Simulation summary

We ran HSE06@PBE on LiPSe2 (Cc) (ε_biax = +1.6% in the (100) plane) and found that its calculated band gap is 1.75 eV.
We ran r2SCAN0 on Ta2SnMgO8 (Amm2) (ε_biax = -1% in the (010) plane) and found that its calculated band gap is 4.62 eV.
When InGa3N4 (P3m1) (-3% uniaxial strain along [0001], other dimensions held) is calculated with HSE06@PBE, the calculated band gap is 2.12 eV. When InGa3N4 (alloy, P63mc) is measured, the band gap is 2.55 eV (film, 105 nm, 295 K, optical transmission).
We ran HSE06 on cubic BAs (F-43m) and found that its calculated band gap is 1.86 eV. When BAs (F-43m) is measured, the band gap is 1.82 eV (cubic (zinc blende), single crystal, 300 K, UV-visible absorption).
When SiC (Pmm2) is calculated with LDA, the calculated band gap is 0.00 eV. When SiC (2H, P63mc) is measured, the band gap is 3.3 eV.
When an atomically thin sheet of SnS2 is calculated with HSEsol, the calculated band gap is 2.36 eV.
When HgCdTe2 (Pmc21) ([100] axis strained uniaxially by +2.4%) is calculated with PBEsol+D3(BJ), the calculated band gap is 0.00 eV.
When an atomically thin sheet of Ta2CS2 is calculated with r2SCAN, the calculated band gap is 0.00 eV.
We ran HSE06@PBE on HfZrSr2O6 (P4/mmm) (at 8 GPa) and found that its calculated band gap is 5.43 eV.
When LaYO3 (P-3m1) is calculated with GW (G0W0@PBE), the calculated band gap is 5.79 eV.
When zinc-blende ZnO ([111] axis strained uniaxially by -3%) is calculated with RPBE, the calculated band gap is 0.90 eV. As measured, unstrained ZnO (zinc blende, F-43m) has a band gap of 3.27 eV.
When WSSe (P-6m2) (ε_biax = +3% in the (0001) plane) is calculated with PBE0@PBE, the calculated band gap is 1.42 eV. When WSSe (P3m1) is measured, the optical gap is 1.84 eV (film, 1 layer, photoluminescence band centre).
When Co6Ru (Cmcm) is calculated with vdW-DF-cx, the calculated band gap is 0.00 eV.
We ran SCAN on CaK2C2O6 (R-3m) (ε_biax = -1% in the (0001) plane) and found that its calculated band gap is 4.99 eV.
When In2CaAsP (P63mc) is calculated with HSE06, the calculated band gap is 0.76 eV.
When B1 LiBr is calculated with TPSS, the calculated band gap is 5.32 eV. In experiments on LiBr (Fm-3m), the band gap is 7.6 eV (rock salt, mostly low-temperature values).